Cs3La2AcSe6 (space group C2/m) | r2SCAN with spin–orbit coupling | r2SCAN band gap with spin-orbit coupling: 2.46 eV
PbBe2(PO4)2 (space group P21/c) | r2SCAN with spin–orbit coupling | r2SCAN band gap with spin-orbit coupling: 4.59 eV
C₁₅H₁₂ClN₅O (space group P2₁) | r2SCAN with spin–orbit coupling | r2SCAN band gap with spin-orbit coupling: 3.03 eV
Ba2AlSbTe5 (space group Pnma) | r2SCAN with spin–orbit coupling | r2SCAN band gap with spin-orbit coupling: 1.57 eV
BiCsBrF₃ (space group C2/m) | r2SCAN with spin–orbit coupling | r2SCAN band gap with spin-orbit coupling: 3.55 eV
ScMoO4F (space group C2/m) | r2SCAN with spin–orbit coupling | r2SCAN band gap with spin-orbit coupling: 4.17 eV
Cs(UO₂)₂(C₂O₄)₂(OH)·H₂O (space group P2₁/m) | r2SCAN with spin–orbit coupling | r2SCAN band gap with spin-orbit coupling: 2.20 eV
C₁₂H₁₈MoN₆O₃ (space group R3̄) | r2SCAN with spin–orbit coupling | r2SCAN band gap with spin-orbit coupling: 4.05 eV
intermetallic NaSrTlSn (space group F4̄3m) | r2SCAN with spin–orbit coupling | r2SCAN band gap with spin-orbit coupling: 0.00 eV
Li₂SO₄ (space group Cmcm) | r2SCAN with spin–orbit coupling | r2SCAN band gap with spin-orbit coupling: 7.10 eV
cesium lithium mercury telluride CsLiHgTe₂ (space group I4̄m2) | r2SCAN with spin–orbit coupling | r2SCAN band gap with spin-orbit coupling: 0.93 eV
zirconium titanium oxide ZrTi₂O₆ (space group Cm) | r2SCAN with spin–orbit coupling | r2SCAN band gap with spin-orbit coupling: 3.44 eV
LiBrO₄·3H₂O (space group P6₃mc) | r2SCAN with spin–orbit coupling | r2SCAN band gap with spin-orbit coupling: 4.10 eV
YMoN3 (space group P21/m) | r2SCAN with spin–orbit coupling | r2SCAN band gap with spin-orbit coupling: 1.52 eV
rubidium magnesium tin selenide Rb₂MgSnSe₄ (space group I4̄2m) | r2SCAN with spin–orbit coupling | r2SCAN band gap with spin-orbit coupling: 2.36 eV
C₂₅H₃₀Cl₂FeN₆O₈ (space group P1) | r2SCAN with spin–orbit coupling | r2SCAN band gap with spin-orbit coupling: 2.39 eV
potassium lithium lead oxide KLiPbO₃ (space group P2₁/m) | r2SCAN with spin–orbit coupling | r2SCAN band gap with spin-orbit coupling: 1.74 eV
rubidium iridium sulfide RbIrS₂ (space group R3m) | r2SCAN with spin–orbit coupling | r2SCAN band gap with spin-orbit coupling: 1.51 eV
lithium silver sulfide LiAgS (space group Cmme) | r2SCAN with spin–orbit coupling | r2SCAN band gap with spin-orbit coupling: 2.11 eV
CaSnSe3 (space group R-3) | r2SCAN with spin–orbit coupling | r2SCAN band gap with spin-orbit coupling: 1.25 eV
Li₄O₄C (space group Cm) | r2SCAN with spin–orbit coupling | r2SCAN band gap with spin-orbit coupling: 5.04 eV
strontium calcium titanium oxide SrCa₂Ti₂O₇ (space group I4/mmm) | r2SCAN with spin–orbit coupling | r2SCAN band gap with spin-orbit coupling: 2.26 eV
K2NaScO3 (space group Cmme) | r2SCAN with spin–orbit coupling | r2SCAN band gap with spin-orbit coupling: 3.40 eV
LiMg₃P₃O₁₁ (space group Pnma) | r2SCAN with spin–orbit coupling | r2SCAN band gap with spin-orbit coupling: 6.32 eV
Zr2Se3S3 (space group Pm) | r2SCAN with spin–orbit coupling | r2SCAN band gap with spin-orbit coupling: 0.84 eV
C₉H₆F₃NOS (space group P2₁) | r2SCAN with spin–orbit coupling | r2SCAN band gap with spin-orbit coupling: 3.62 eV
ordered Sn₀.₂₅Ge₀.₇₅Te (space group Pmn2₁) | r2SCAN with spin–orbit coupling | r2SCAN band gap with spin-orbit coupling: 0.49 eV
LiMgN (space group Pnma) | r2SCAN with spin–orbit coupling | r2SCAN band gap with spin-orbit coupling: 2.96 eV [measured: LiMgN (alloy, Fm-3m): band gap = 3.2 eV (photoacoustic spectroscopy)]
NaSr2LaS4 (space group P2/m) | r2SCAN with spin–orbit coupling | r2SCAN band gap with spin-orbit coupling: 2.09 eV
AlLi₃GeO₅ (space group Pna2₁) | r2SCAN with spin–orbit coupling | r2SCAN band gap with spin-orbit coupling: 4.90 eV
α-ZrNCl | r2SCAN with spin–orbit coupling | r2SCAN band gap with spin-orbit coupling: 2.24 eV [measured: ZrNCl (R-3m): band gap = 3.0 eV]
Sr2Co(CO3)F5 (space group P21/c) | r2SCAN with spin–orbit coupling | r2SCAN band gap with spin-orbit coupling: 2.59 eV